Simulation summary

Formula; Symmetry; Case; Functional; Remark; Result; lab value
Sb2S2Te; I4_1md, No. 109; -; PBEsol; -; direction-averaged hole mass mh (harmonic mean) 0.522 m₀; -
MnSe; Fm-3m, No. 225; pressurized to 3 GPa; PBE; -; magnetization M 2.14 μ_B/atom; -
Fe4SnSi3; R3; -; LDA; -; enthalpy of formation -0.39 eV atom⁻¹; -
Al6PAs5; Pm, No. 6; -3% biaxial strain parallel to (001); rSCAN; -; effective mass of electrons 0.30 m₀; -
AgHgH3; Pm-3m; -; PET-MAD-S 1.6 (machine-learned potential); -; "single-crystal elastic constant C11 48.87 GPa; single-crystal elastic constant C12 67.50 GPa; single-crystal elastic constant C44 -16.88 GPa"; -
Sb2O5; P2_1/c, No. 14; -0.8% biaxial strain parallel to (100); r2SCAN; -; mean atomic volume 11.3 Å^3/atom; unstrained Sb2O5 (C2/c): volume 11.37 Å³/atom (diffraction)
CoNi3Si4; Pmc2_1, No. 26; -; PBE; -; largest Si–ligand distance in the first coordination shell 2.646 angstrom; -
InSbSe3; R3m, No. 160; -0.75% biaxial strain parallel to (0001); HSEsol; -; calculated energy gap 0.79 eV; unstrained InSbSe3 (α, orthorhombic): band gap 1.1 eV
ScAlAs2; I41/amd; -; MACE-MPA-0 (machine-learned potential); -; mean atomic volume 19.8 Å^3/atom; -
ThGeSe; I4/mmm, No. 139; using the ThGeTe cell parameters; PBEsol; without LO-TO splitting; highest optical phonon frequency at Γ 163 cm⁻¹; -
ordered Hf0.25Zr0.25Ti0.5O2; C222, No. 21; ε_[001] = -0.8%, uniaxial; PBEsol; -; "a 5.513 angstrom; b-axis length 10.11 angstrom; unit-cell parameter c 5.448 angstrom; calculated density 5.396 g/cc; average nearest-neighbor distance 1.978 angstrom; smallest first-neighbour distance of zirconium 2.025 angstrom"; -
Pb2HfZrO6; P4mm; -1% biaxial strain in the (100) plane; PBEsol; doubtful; direction-averaged hole mass mh (harmonic mean) 0.545 m₀; -